DFT results

| Crystal | Symmetry | System | Functional | Remark | Result | expt. |
|---|---|---|---|---|---|---|
| Y3AsTe2 | P-3m1 | - | HSE | - | min. optical phonon freq. at Γ (imag. as negative) 83.39 cm⁻¹ | - |
| ZrGe2O6 | Cm | - | MACE-MPA-0 (machine-learned potential) | doubtful | modulus of rigidity (Hill average) 87.32 GPa; Hill-averaged Young's modulus 224.1 GPa; Poisson's ratio ν_H in the Hill approximation 0.283; longitudinal acoustic velocity (polycrystalline average) 7.291 km/s; S-wave velocity of the polycrystalline material 4.011 km/s; elastic-constant Debye temperature T_D 593.1 K | - |
| Sr2RuHgO6 | C2/m | - | r²SCAN | without LO-TO splitting | maximum zone-center phonon frequency (no LO-TO splitting) 659 cm⁻¹ | - |
| VNiGa | I4mm | on the lattice of VRuGa | r²SCAN | - | DOS near E_F (about ±0.2 eV) 0.991 states/eV per atom; Fermi-surface average of v_F 2.724 10⁵ m/s; polarization-averaged intraband plasma energy 4.065 eV; bare in-plane plasma frequency ω_p,ab 4.074 eV; ħω_p,c 4.047 eV; bulk resistivity × MFP, directional mean 9.281 10⁻¹⁶ Ω m² | - |
| V2W | Fd-3m | - | r²SCAN | - | mean atomic volume 14.1 Å³/atom | - |
| HgAg2Cl3I | P1 | - | GGA-PBEsol | - | heat of formation -0.49 eV/atom | - |
| ZrAgGa | Amm2 | - | SevenNet-l3i5 (machine-learned potential) | - | highest Γ-point phonon frequency of the simulation cell 199.2 cm⁻¹ | - |
| SnAu2BaTe2Se2 | C2 | - | RPA@r²SCAN | - | heat of formation -0.69 eV/atom | - |
| hexagonal Mg3BN3 | - | +3% uniaxial strain along [1-100] | r²SCAN | - | min. optical phonon freq. at Γ (imag. as negative) 50.58 cm⁻¹; relative permittivity ε_r (electronic contribution, averaged over directions) 3.855; directionally averaged long-wavelength refractive index 1.964 | - |
| CuAgYSi2 | I-4m2 | - | r²SCAN | - | product of resistivity and electron mean free path along the c direction 19.95 10⁻¹⁶ Ω m² | - |
| SnNi2O4 | Fd-3m | - | MACE-MPA-0 (machine-learned potential) | not the ground state | Poisson's ratio ν_H in the Hill approximation 0.359; longitudinal acoustic velocity (polycrystalline average) 6.254 km/s; S-wave velocity of the polycrystalline material 2.934 km/s; elastic-constant Debye temperature T_D 436.9 K | - |
| AlSiCN | P3m1 | +2.4% biaxial strain in the (0001) plane, other dimensions held | HSE06+BSE | - | index of refraction n at a wavelength of 589 nm accounting for electron-hole attraction 2.538 | - |
| CdCaSe2 | P4/mmm | - | MACE-MPA-0 (machine-learned potential) | - | min. optical phonon freq. at Γ (imag. as negative) 30.19 cm⁻¹ | - |
| Sc2TeS | P63/mmc | -1.2% biaxial strain in the (0001) plane | SCAN | - | mean atomic volume 20.8 Å³/atom | - |
| In3GaBi4 | I-42m | - | PET-OMat-S (machine-learned potential) | - | heat of formation 0.04 eV/atom | - |
| PtSnHf2S8 | P3m1 | - | r²SCAN+rVV10 | - | mean atomic volume 21.6 Å³/atom | - |
| CdNa2Cl4 | Cmmm | - | LAK | - | heat of formation -1.89 eV/atom | - |
| Pt2FeV | P4/mmm | - | WC | doubtful | calculated energy gap 0.00 eV | - |
| α-quartz SiO2 | P3221 | - | r²SCAN | - | mean atomic volume 12.6 Å³/atom | volume 12.58 Å³/atom (diffraction) |
| Hg2Mg2S3Se | P3m1 | on the lattice of Mg2Cd2S3Se | r²SCAN | - | calculated lowest direct band-gap energy E_dir 0.711 eV | - |
| AgCuAu2 | Pmm2 | - | HSE | doubtful: it includes the strain energy of another functional's geometry | heat of formation -0.03 eV/atom | - |
| hcp Hf | - | +0.5% biaxial strain in the (10-10) plane | PET-MAD-S 1.6 (machine-learned potential) | - | min. optical phonon freq. at Γ (imag. as negative) 79.40 cm⁻¹ | - |
| Cr3TiW2 | Amm2 | - | GGA-PBEsol | without LO-TO splitting | maximum zone-center phonon frequency (no LO-TO splitting) 335 cm⁻¹ | - |
| K4Sr4AsPBi2 | I4mm | - | optB88-vdW | - | CBM effective mass 0.19 m0 | - |
| Ag2CsF3 | Immm | - | PET-MAD-S 1.6 (machine-learned potential) | - | mean atomic volume 19.0 Å³/atom | - |
| Ag2GeTe3 | Cm | - | r²SCAN | - | mean atomic volume 31.4 Å³/atom | - |
| Nb4MoCN4 | P3m1 | - | GGA-PBEsol | - | B_0 335 GPa | - |
| Ag5Hf | P4/mmm | -1% biaxial strain in the (001) plane | r²SCAN | - | unit cell dimension a 2.932 Å; unit-cell parameter c 12.46 Å; ρ_calc 11.13 g/cm3; average distance from each atom to its closest neighbor 2.906 Å; min. Ag–1NN distance 2.895 Å; longest Ag bond length in the first coordination shell 3.001 Å | - |
| NiCuP | F-43m | - | r²SCAN | - | resistivity ρ at 300 K 8.0 μΩ cm | - |
| Co8Al3C | P422 | - | BEEF-vdW | - | DOS near E_F (about ±0.4 eV) 1.091 states/eV per atom; spin polarization around the Fermi energy -62.89 %; largest single-site spin moment (m_max) 1.221 Bohr magnetons | - |
| Sn3Pd2 | P-3m1 | - | GGA-PBEsol | - | DOS near E_F (about ±0.2 eV) 0.453 states/eV per atom; modulus of rigidity (Hill average) 15.37 GPa; Hill-averaged Young's modulus 43.53 GPa; elastic modulus C11 113.8 GPa; elastic modulus C12 81.85 GPa; elastic modulus C13 77.98 GPa | - |
| Zn4FeMn | P4/mmm | +0.8% uniaxial strain along [100] | PBEsol+DMFT | - | largest long-lived d-shell local moment in the paramagnetic state 3.169 Bohr magnetons; max. d-shell μ_inst 3.380 Bohr magnetons | - |